Simulation summary

HSE06 gives YTe2 (C2/m) a calculated lowest direct bandgap of 1.54 eV.
r²SCAN gives α-Co (0001) (P6_3/mmc) a work function of 5.00 eV. Measurements on it find a work function of 5.1 eV (hcp, (0001) face, 300 K, photoemission).
r2SCANh predicts that baddeleyite-type TiO2 (P21/c) has a total (electronic + ionic) dielectric constant of 25.2. In the lab, TiO2 (rutile, P42/mnm) shows a static permittivity of 96 (293 K, 1 kHz to 100 MHz).
phonons alone in r2SCAN, at 300 K gives CsTi6Ge6Te6 (Fmmm) an electron mean free path λ at 300 K (r2SCAN) of 12.2 nm.